{"compound": "monoclinic O₉Sb₂Sr₄", "space_group": "P2₁/c", "method": "r²SCAN", "shear modulus μ [GPa]": 61, "Young's modulus of elasticity [GPa]": 157}
{"compound": "rhombohedral Co₆CrSiW₄", "space_group": "R-3m", "method": "GGA-PBEsol", "magnetization M [μB per atom]": 0.00}
{"compound": "orthorhombic CaCuO₂", "space_group": "Cmcm", "method": "derived from the RPA on the spins' coupling (on r2SCAN+U's orbitals)", "E_FM − E_AFM for the lowest antiparallel configuration (RPA) [meV per magnetic atom]": 134}
{"compound": "FeSi3", "space_group": "P4/nmm", "method": "r²SCAN", "enthalpy of formation [eV per atom]": -0.04}
{"compound": "monoclinic In₂Ni₂O₅", "space_group": "C2/m", "method": "r2SCAN+U", "theoretical minimum direct band gap [eV]": 2.00}
{"compound": "hexagonal AsCo₃Ge₂Sc₃", "space_group": "P-62m", "method": "r²SCAN", "remark": "the magnetic order is undecided", "magnetization M [μB per atom]": 0.00}
{"compound": "orthorhombic Fe₄O₅", "space_group": "Cmcm", "method": "r2SCAN+U", "energy gain of the lowest magnetic state found (collinear or noncollinear) over the trial's own order [meV per magnetic atom]": 0.5, "noncollinear stabilization energy with the crystal structure held fixed [meV per magnetic atom]": 0.5, "angle between the closest noncollinear magnetic moments [deg]": 32, "noncollinear (NCL) energy gain ΔE vs. the lowest collinear (CL) state [meV per magnetic atom]": 0.5, "stabilisation energy of non-coplanar magnetic order with respect to the lowest-energy planar or collinear order [meV per magnetic atom]": 0.0, "energy of the FM state above the lowest magnetic order (collinear or noncollinear) [meV per magnetic atom]": 93}
{"compound": "monoclinic AsCu₃HgMnO₆", "space_group": "C2", "method": "r2SCAN+U", "theoretical E_gap [eV]": 0.54}
{"compound": "monoclinic AlBa₂MnN₃", "space_group": "P2₁", "method": "r²SCAN", "ρ [g/cm³]": 5.46, "decomposition energy (negative if stable) [meV atom⁻¹]": 200, "atomisation energy per atom [eV per atom]": 4.42}
{"compound": "rhombohedral MgMoN₂", "space_group": "R3m", "method": "r²SCAN", "enthalpy of formation [eV per atom]": -1.03}
{"compound": "tetragonal CoGeMn₄", "space_group": "P4₂/mmc", "method": "r²SCAN", "enthalpy of formation [eV per atom]": -0.15}
{"compound": "monoclinic AgO₅SmU", "space_group": "P2₁/c", "method": "r²SCAN", "enthalpy of formation [eV per atom]": -2.87}
{"compound": "tetragonal AlAu₂Ga₃", "space_group": "P4/mmm", "system": "(104) surface", "method": "r²SCAN", "surface energy per unit area [J/m^2]": 0.86}
{"compound": "tetragonal CMnNa", "space_group": "P4/nmm", "system": "(001) surface", "method": "r²SCAN", "WF [eV]": 2.61}
{"compound": "triclinic Ge₂HfN₅Y", "space_group": "P-1", "method": "r²SCAN", "magnetization M [μB per atom]": 0.00}
{"compound": "1T-S₂Zr", "method": "r2SCAN+rVV10", "ρ [g/cm³]": 3.76, "decomposition energy (negative if stable) [meV atom⁻¹]": -55, "atomisation energy per atom [eV per atom]": 5.84, "experiment": "density 3.87 g/cm³ (C6 (CdI2 type), 298 K), cohesive energy 5.98 eV per atom (heats of formation)"}
{"compound": "rock-salt CaTe", "space_group": "Fm-3m", "method": "HSE", "theoretical E_gap [eV]": 2.29, "experiment": "optical gap 4.1 eV"}
{"compound": "cubic Cs₂HgS", "space_group": "Fm-3m", "method": "r2SCAN+rVV10", "ρ [g/cm³]": 5.74, "decomposition energy (negative if stable) [meV atom⁻¹]": 75, "atomisation energy per atom [eV per atom]": 2.24}
{"compound": "Ba2SmMgN3", "space_group": "P21/m", "method": "r2SCAN+rVV10", "enthalpy of formation [eV per atom]": -1.01}
{"compound": "Ca2TaTe4", "space_group": "P2/m", "method": "r²SCAN", "enthalpy of formation [eV per atom]": -1.23}
{"compound": "monoclinic Ga₂H₄K₃MnO₁₀", "space_group": "C2", "method": "r²SCAN", "enthalpy of formation [eV per atom]": -1.59}
{"compound": "monoclinic BaNbSe₅Zr", "space_group": "C2/m", "method": "r2SCAN+rVV10", "enthalpy of formation [eV per atom]": -1.56}
{"compound": "Fe3Ge", "space_group": "Pmmn", "method": "r²SCAN", "magnetization M [μB per atom]": 1.96, "experiment": "Fe3Ge (ε (hexagonal), P63/mmc): saturation moment per atom 1.65 μB"}
{"compound": "hexagonal As₂Ni₂Zn", "space_group": "P6₃mc", "method": "r2SCAN+rVV10", "enthalpy of formation [eV per atom]": -0.25}
{"compound": "NbPt3Si", "space_group": "P4/nmm", "system": "compare: mixture", "method": "LDA", "band gap calculated within the local density approximation [eV]": 0.00}
{"compound": "monoclinic B₂CrHLiO₆", "space_group": "C2", "method": "r2SCAN+U", "largest site-resolved magnetic moment [μ_B]": 2.33, "saturation magnetisation μ_0M_s [T]": 0.28, "ferromagnetic stabilization energy relative to the lowest competing magnetic order [meV per magnetic atom]": 6}
{"compound": "hexagonal Ga₂GeNi₃", "space_group": "P6₃/mmc", "method": "r²SCAN", "average volume per atom [Å3/atom]": 13.8}
{"compound": "RbLi5Ca3B21F6", "space_group": "P4/mmm", "method": "r2SCAN+rVV10", "bulk elastic modulus [GPa]": 100}
{"compound": "NaZnAl2N3", "space_group": "Pbca", "method": "r²SCAN", "ρ [g/cm³]": 3.80, "decomposition energy (negative if stable) [meV atom⁻¹]": 31, "atomisation energy per atom [eV per atom]": 4.40}
{"compound": "orthorhombic Al₄LaSi₃", "space_group": "Cmcm", "method": "r²SCAN", "enthalpy of formation [eV per atom]": -0.22}
{"compound": "Ba2Ca2Sb2O", "space_group": "I4/mmm", "method": "SCAN", "magnetization M [μB per atom]": 0.00}
{"compound": "HgNi6O7", "space_group": "P-3m1", "system": "(01-13) surface", "method": "r2SCAN+U", "surface energy per unit area [J/m^2]": 1.10}